First-principles data

Calculations on Ge1 Pt2 Si1 Ti2 (P-4m2) ((001) in-plane biaxial strain of +1.5%) with DFT (r2SCAN) (remark: without LO-TO splitting) yield a top optical phonon of 347 cm-1. Calculations on LuYTa2O8 (C2) with DFT (r2SCAN) (remark: without LO-TO splitting) yield a top optical phonon of 822 cm-1. Calculations on cadmium sulfide (P6$_3$mc) (in the CdSe lattice) with DFT-PBE (remark: without LO-TO splitting) yield a top optical phonon of 232 cm-1. In experiments on CdS (F-43m), the highest zone-centre phonon is 246 cm⁻¹ (film, 4.1 nm, 100 K, in situ resonant Raman). Calculations on C2 Si1 Ti1 (P6$_3$mc) with DFT-PBE (remark: without LO-TO splitting) yield a top optical phonon of 782 cm-1. Calculations on N2 Ta1 V1 (Pmm2) with DFT-PBE (remark: without LO-TO splitting) yield a top optical phonon of 628 cm-1. Calculations on Cu1 Ga1 O1 Te1 (P3m1) with DFT-PBEsol (remark: without LO-TO splitting) yield a top optical phonon of 351 cm-1. With DFT-PBEsol, we obtain for B1 silver bromide ((111) in-plane biaxial strain of +0.5%) (remark: without LO-TO splitting) a top optical phonon of 87 cm-1. When unstrained AgBr (Fm-3m) is measured, the highest zone-centre phonon is 85 cm⁻¹ (25 K, far-infrared reflection). Calculations on Hf1 Pd1 Si1 (Pnma) with PET-MAD-S 1.6+D3(BJ) (machine-learned potential) (remark: without LO-TO splitting) yield a top optical phonon of 371 cm-1. With DFT (r2SCAN), we obtain for Li1 Pt1 Si1 (F-43m) ((001) in-plane biaxial strain of +3%) (remark: without LO-TO splitting) a top optical phonon of 452 cm-1. Calculations on tetragonal perovskite barium titanate (under 2 GPa pressure) with rigid-ion Morse (force field) (remark: doubtful; without LO-TO splitting) yield a top optical phonon of 654 cm-1. In the lab, BaTiO3 (P4mm) at ambient pressure shows a highest zone-centre phonon of 515 cm⁻¹ (single crystal, Raman). With PET-OMat-S (machine-learned potential), we obtain for akimotoite (MgSiO3) (R-3) (+1% uniaxial strain along [0001]) (remark: without LO-TO splitting) a top optical phonon of 754 cm-1. In experiments on unstrained MgSiO3 (R-3), the highest zone-centre phonon is 802 cm⁻¹ (powder, 293 K, Raman spectroscopy). With DFT-PBE, we obtain for NiAg (P-6m2) (remark: without LO-TO splitting) a top optical phonon of 222 cm-1. Calculations on Al1 Sn1 Sr1 (P-6m2) with DFT (r2SCAN) (remark: without LO-TO splitting) yield a top optical phonon of 325 cm-1. With PET-MAD-S 1.6 (machine-learned potential), we obtain for cubic BaZrO3 (Pm-3m) (-1.2% uniaxial strain along [111]) (remark: without LO-TO splitting) a top optical phonon of 495 cm-1. In the lab, unstrained BaZrO3 (cubic perovskite, Pm-3m) shows a highest zone-centre phonon of 516 cm⁻¹ (single crystal, infrared reflectivity with Kramers-Kronig analysis). With DFT-PBE, we obtain for 4H-silicon carbide (P6$_3$mc) ((0001) in-plane biaxial strain of -1.5%) (remark: without LO-TO splitting) a top optical phonon of 910 cm-1. When unstrained SiC (3-layer polytype, F-43m) is measured, the highest zone-centre phonon is 795 cm⁻¹ (Raman). With PET-OMat-S (machine-learned potential), we obtain for Ga5 In1 P6 (P3m1) (remark: without LO-TO splitting) a top optical phonon of 373 cm-1. Calculations on Li3 P1 Te4 (I-42m) with PET-OMAD-S (machine-learned potential) (remark: doubtful: it relaxed to a cell whose proportions differ from the given one's by over 8%; without LO-TO splitting) yield a top optical phonon of 403 cm-1. With DFT-PBE, we obtain for cuprous oxide (Pn-3m) ((110) in-plane biaxial strain of +1.6%) (remark: without LO-TO splitting) a top optical phonon of 610 cm-1. As measured, unstrained Cu2O (Pn-3m) has a highest zone-centre phonon of 637 cm⁻¹ (Γ4- (Γ15-) mode). With SevenNet-0 (machine-learned potential), we obtain for NaLiNb2O6 (R32) (remark: without LO-TO splitting) a top optical phonon of 861 cm-1. With DFT-PBE, we obtain for bismuth-I (under 3 GPa pressure) (remark: without LO-TO splitting) a top optical phonon of 98 cm-1. In experiments on Bi (rhombohedral, R-3m) at ambient pressure, the highest zone-centre phonon is 90 cm⁻¹ (single crystal, 300 K, Raman scattering). Calculations on HgAsSe2 (R-3m) with DFT-PBE (remark: without LO-TO splitting) yield a top optical phonon of 183 cm-1. Calculations on tellurium trioxide (R-3c) (-4.5% biaxial strain in (0001), no Poisson relaxation) with DFT-PBEsol (remark: without LO-TO splitting) yield a top optical phonon of 837 cm-1. Calculations on Fe7 Mn1 (P-6m2) with MEAM (force field) (remark: without LO-TO splitting) yield a top optical phonon of 256 cm-1. With CHGNet 0.3.0+D3(BJ) (machine-learned potential), we obtain for HfO2 (P42/nmc) (-1% biaxial strain in the (110) plane) (remark: without LO-TO splitting) a top optical phonon of 665 cm-1. Experimentally, unstrained HfO2 (P21/c) has a highest zone-centre phonon of 773 cm⁻¹ (Raman scattering). Calculations on Hg2SSe (P-4m2) (-0.5% uniaxial strain along [001]) with Stillinger-Weber (force field) (remark: without LO-TO splitting) yield a top optical phonon of 339 cm-1. With DFT (r2SCAN), we obtain for half-Heusler hafnium nickel tin (remark: without LO-TO splitting) a top optical phonon of 228 cm-1. Calculations on PbSi4C5 (R3m) with PET-OMat-S (machine-learned potential) (remark: without LO-TO splitting) yield a top optical phonon of 903 cm-1. With SevenNet-0 (machine-learned potential), we obtain for Al1 Cu2 In1 O4 (C2/m) ((001) in-plane biaxial strain of +1%) (remark: without LO-TO splitting) a top optical phonon of 656 cm-1. With PET-OMat-S (machine-learned potential), we obtain for gamma′-trinickel aluminide (remark: without LO-TO splitting) a top optical phonon of 331 cm-1. Calculations on a sheet of MoS2 (-0.8% uniaxial strain in its plane, at right angles to a shortest lattice vector) with GFN1-xTB (tight binding) (remark: without LO-TO splitting) yield a top optical phonon of 411 cm-1. Calculations on Al1 B1 N2 (P-4m2) with DFT-PBEsol (remark: without LO-TO splitting) yield a top optical phonon of 938 cm-1. Calculations on 2H-SnS2 (P-3m1) (+5.4% shear strain between [1-100] and [0001]) with vdW-DF-cx (remark: without LO-TO splitting) yield a top optical phonon of 330 cm-1. When unstrained SnS2 (P-3m1) is measured, the highest zone-centre phonon is 339 cm⁻¹ (single crystal, room-temperature far-infrared reflectivity).